We ran WC on SrNiPdSi (space group R3m, rhombohedral) and found that its density of states within about 0.2 eV of the Fermi energy is 0.559 states/eV per atom and its average v_F is 5.728 10⁵ m/s.

When SmAgPb (space group P63mc) is calculated with TM (remark: doubtful), the density of states within about 0.2 eV of the Fermi energy is 2.790 states/eV per atom.

We ran LDA on Ta3Zr2CN4 (space group P3m1, trigonal) and found that its density of states within about 0.2 eV of the Fermi energy is 0.496 states/eV per atom.

When Hg4SnS4Te (space group R3m, rhombohedral) is calculated with LDA (remark: doubtful), the density of states within about 0.2 eV of the Fermi energy is 0.268 states/eV per atom.

We ran MN12-L on IrAgCu2Al4 (space group P3m1, trigonal) (+0.8% [0001] uniaxial strain) and found that its density of states within about 0.2 eV of the Fermi energy is 0.222 states/eV per atom.

We ran HSE06 on fct CoPt (-0.75% isotropic strain within the (001) plane) and found that its density of states within about 0.2 eV of the Fermi energy is 0.389 states/eV per atom, its spin polarisation of the electronic states near the Fermi level is -44.28 % and its max. atomic spin moment m_s is 2.317 Bohr magnetons. Measurements on CoPt (P4/mmm) find an ordered moment of 1.7 μB (for Co, on a powder).

When Mg2InO4 (space group I4/mmm, tetragonal) is calculated with r²SCAN, the density of states within about 0.2 eV of the Fermi energy is 0.846 states/eV per atom.

We ran r²SCAN on Co3Ni5 (space group Pmm2, orthorhombic) and found that its density of states within about 0.2 eV of the Fermi energy is 1.096 states/eV per atom, its spin polarisation of the electronic states near the Fermi level is -75.23 % and its max. atomic spin moment m_s is 1.978 Bohr magnetons.

When Ag3PTe4 (space group P-43m) is calculated with SCAN, the density of states within about 0.2 eV of the Fermi energy is 0.444 states/eV per atom.

We ran r²SCAN on Gd3S2F4 (space group I4/mmm, tetragonal) (+1.5% [001] uniaxial strain) (remark: doubtful: the average over energy may be far from the value at the Fermi level itself, and can even change the other way) and found that its density of states within about 0.2 eV of the Fermi energy is 1.177 states/eV per atom.

We ran r²SCAN on BaTiP2 (space group R-3m) (on the lattice of BaHfP2) and found that its density of states within about 0.2 eV of the Fermi energy is 0.213 states/eV per atom and its average v_F is 4.355 10⁵ m/s.

We ran PBEsol on MgHf2Ni4Al (space group P-3m1) (-0.5% biaxial strain in the (10-10) plane) and found that its density of states within about 0.2 eV of the Fermi energy is 0.637 states/eV per atom, its energy difference ΔE with respect to the unstrained lattice is 0.553 meV atom⁻¹ and its ⟨σ_∥⟩ (tension positive) is -1.172 GPa.

We ran r²SCAN on Cu2GaMnSe4 (space group I-42m, tetragonal) and found that its density of states within about 0.2 eV of the Fermi energy is 0.372 states/eV per atom, its spin polarisation of the electronic states near the Fermi level is 89.85 % and its max. atomic spin moment m_s is 4.226 Bohr magnetons.

When Tl2CuCl2Br2 (space group I4/mmm) (+1% biaxial strain in the (110) plane) is calculated with PBEsol, the density of states within about 0.2 eV of the Fermi energy is 0.473 states/eV per atom, the energy difference ΔE with respect to the unstrained lattice is 0.813 meV atom⁻¹ and the ⟨σ_∥⟩ (tension positive) is 0.565 GPa.

When PdPt3In4 (space group Im-3m, cubic) is calculated with LDA, the density of states within about 0.2 eV of the Fermi energy is 0.369 states/eV per atom.

When CaCo2Ga2 (space group I4/mmm) (on the lattice of CaCo2Si2) is calculated with PBEsol, the density of states within about 0.2 eV of the Fermi energy is 0.691 states/eV per atom.

We ran v2-sregTM on Ir3Se2Te4 (space group C2/m, monoclinic) (+1.5% strain along [100], no Poisson relaxation) and found that its density of states within about 0.2 eV of the Fermi energy is 0.188 states/eV per atom.

When Pt2Co5Ni3 (space group P3m1, trigonal) is calculated with WC, the density of states within about 0.2 eV of the Fermi energy is 1.083 states/eV per atom, the spin polarisation of the electronic states near the Fermi level is -69.49 % and the max. atomic spin moment m_s is 1.862 Bohr magnetons.

When Mn5Pd (space group P-3m1) (on the lattice of Co5Pd) is calculated with r²SCAN (remark: doubtful), the density of states within about 0.2 eV of the Fermi energy is 0.916 states/eV per atom, the spin polarisation of the electronic states near the Fermi level is 2.36 % and the max. atomic spin moment m_s is 3.383 Bohr magnetons.

When CaIn2Sb (space group P4/mmm, tetragonal) (P = 4.5 GPa) is calculated with HSE06, the density of states within about 0.2 eV of the Fermi energy is 0.440 states/eV per atom.

We ran HSE06 on CaScS2 (space group R-3m, rhombohedral) and found that its density of states within about 0.2 eV of the Fermi energy is 0.337 states/eV per atom, its average v_F is 6.295 10⁵ m/s, its G_H is 56.89 GPa, its E_VRH is 138.7 GPa, its c11 is 152.9 GPa and its c12 is 39.54 GPa.

When Ti5Mo3 (space group P4/mmm, tetragonal) is calculated with LDA, the density of states within about 0.2 eV of the Fermi energy is 1.549 states/eV per atom.

When Sc2Rh4ZnIn (space group R-3m, rhombohedral) is calculated with r²SCAN, the density of states within about 0.2 eV of the Fermi energy is 0.318 states/eV per atom, the G_H is 73.68 GPa, the E_VRH is 192.6 GPa, the c11 is 270.4 GPa, the c12 is 118.2 GPa and the c13 is 110.8 GPa.

We ran LDA on CeIrAl4Sn2 (space group P4/mmm, tetragonal) (remark: doubtful: the average over energy may be far from the value at the Fermi level itself, and can even change the other way) and found that its density of states within about 0.2 eV of the Fermi energy is 1.516 states/eV per atom.

When K2TaBr6 (space group Fm-3m, cubic) (-1.2% [110] uniaxial strain) is calculated with PBEsol, the density of states within about 0.2 eV of the Fermi energy is 0.847 states/eV per atom, the energy difference ΔE with respect to the unstrained lattice is 0.321 meV atom⁻¹ and the uniaxial stress σ (positive in tension) is -0.274 GPa.

When Pd5AuCd2 (space group I4/mmm, tetragonal) is calculated with HSE06, the density of states within about 0.2 eV of the Fermi energy is 0.333 states/eV per atom.

When TiVCSi (space group P-3m1, trigonal) (-1.6% [0001] uniaxial strain) is calculated with HSE12s, the density of states within about 0.2 eV of the Fermi energy is 0.317 states/eV per atom, the energy difference ΔE with respect to the unstrained lattice is 2.914 meV atom⁻¹ and the uniaxial stress σ (positive in tension) is -4.847 GPa.

When Co2Cu5Al (space group R-3m) (+1.5% uniaxial strain along [0001]) is calculated with r²SCAN, the density of states within about 0.2 eV of the Fermi energy is 0.452 states/eV per atom, the spin polarisation of the electronic states near the Fermi level is -36.56 % and the max. atomic spin moment m_s is 1.940 Bohr magnetons.

When Zr2VGe6 (space group C222, orthorhombic) is calculated with HSEsol, the density of states within about 0.2 eV of the Fermi energy is 0.278 states/eV per atom.

We ran PBEsol on Fe3C2 (space group Cmcm, orthorhombic) and found that its density of states within about 0.2 eV of the Fermi energy is 0.642 states/eV per atom, its spin polarisation of the electronic states near the Fermi level is -54.57 %, its G_H is 105.8 GPa, its E_VRH is 284.3 GPa, its max. atomic spin moment m_s is 1.623 Bohr magnetons and its Poisson's ratio from the Hill-averaged bulk and shear moduli is 0.344.

When B2 plutonium selenide is calculated with HSE06, the density of states within about 0.2 eV of the Fermi energy is 0.427 states/eV per atom, the spin polarisation of the electronic states near the Fermi level is 100 % and the max. atomic spin moment m_s is 5.474 Bohr magnetons.

We ran PBEsol on CaYZn2Ga4 (space group Amm2, orthorhombic) and found that its density of states within about 0.2 eV of the Fermi energy is 0.346 states/eV per atom.